DFT (r2SCAN) gives hexagonal lithium cadmium borate a volume of 11 Å³/atom. In the lab, it shows a volume of 10.83 Å³/atom (diffraction). r2SCAN+U gives Ba2PdUO6 (Fm-3m) a volume of 16 Å³/atom. r2SCAN+U gives NaMnBO₃ (#15) a largest atomic moment of 4.23 μB, a magnetisation of 0.00 T and a lead of parallel spins over the best other order of -35 meV per magnetic atom. DFT (PBE) predicts that Pr2Co3Si5 (Ibam) (remark: 4f moments left out) has a net magnetic moment of 0.0 μB/atom. r2SCAN+rVV10 predicts that K₂MnTe₂ (#72) has a formation energy of -1.1 eV/atom. hybrid DFT (HSE06) predicts that RbLuHf₂O₆ (#26) has a computed band gap of 6.0 eV. r2SCAN+rVV10 gives Sr₂Cu(OH)₆ (strontium hexahydroxocuprate(II)) (#14) a volume of 9 Å³/atom. Experimentally, it has a volume of 9.61 Å³/atom (296 K, diffraction). DFT (r2SCAN) gives α-boron oxide a density of 2.53 g/cm³, an energy above competing phases of -1925 meV/atom and a cohesive energy of 6.72 eV/atom. When B2O3 (P3121) is measured, the density is 2.56 g/cm³ (B2O3-I (hexagonal)) and the cohesive energy is 6.4718 eV per atom (hexagonal, 0 K). hybrid DFT (HSE06) predicts that NH₄IO₃ (#160) has a computed band gap of 4.3 eV. r2SCAN+U predicts that Y₂MnCrO₆ (#14) has a density of 5.68 g/cm³ and an energy above competing phases of 6 meV/atom. DFT (PBE) predicts that TiTcCo2 (Fm-3m) has a net magnetic moment of 1.0 μB/atom. r2SCAN+rVV10 gives Na₆PdI₈ (#139) a density of 4.19 g/cm³, an energy above competing phases of 40 meV/atom and a cohesive energy of 2.72 eV/atom. DFT (r2SCAN) predicts that VCo₂B₄ (#131) has a bulk modulus of 311 GPa. DFT (r2SCAN) predicts that LuGaAl (#62) (spin-restricted) has a density of 7.83 g/cm³, a cohesive energy of 4.18 eV/atom and a states at Fermi level of 0.516 per eV per atom. r2SCAN+U gives Mn₂O₃ (manganese(III) oxide) (#43) a volume of 10 Å³/atom. When Mn2O3 (Ia-3) is measured, the volume is 10.44 Å³/atom (diffraction). DFT (PBE) predicts that TbCoGa (#62) (spin-restricted) has a density of 8.88 g/cm³ and a states at Fermi level of 0.66 per eV per atom. DFT (r2SCAN) gives KPt4SiAs2 (P4/mmm) (no spin) a density of 10.41 g/cm³, a cohesive energy of 4.85 eV/atom and a states at Fermi level of 0.39 per eV per atom. PBEsol+DMFT at 600 K, paramagnetic gives CoF3 (C2/c) (double counting: following, kelvin: 600) a gap of the paramagnet by DMFT of 4.2 eV, a paramagnet's largest lasting local moment along one axis by DMFT of 3.8 μB and a largest instantaneous local moment along one axis by DMFT of 3.83 μB. DFT (PBE) gives KCr₂O₄ (#12) a largest atomic moment of 1.96 μB, a magnetisation of 0.00 T, a size of the spin polarisation at Fermi level of 0.0 % and a lead of parallel spins over the best other order of -13 meV per magnetic atom. r2SCAN+rVV10 gives CaFe₂As₂ (Ca122) (#139) a net magnetic moment of 0.0 μB/atom. DFT (r2SCAN) predicts that ordered Cd₀.₅Zn₀.₅Te (#122) has a net magnetic moment of 0.0 μB/atom. DFT (PBE) predicts that V₃HC₂O₂ (#164) has a formation energy of -1.1 eV/atom. r2SCAN+rVV10 predicts that PtSiS (#29) has a volume of 16 Å³/atom. DFT (r2SCAN) predicts that Lu₁₀Mn₁₂AlC₁₈ (#217) has a formation energy of -0.4 eV/atom.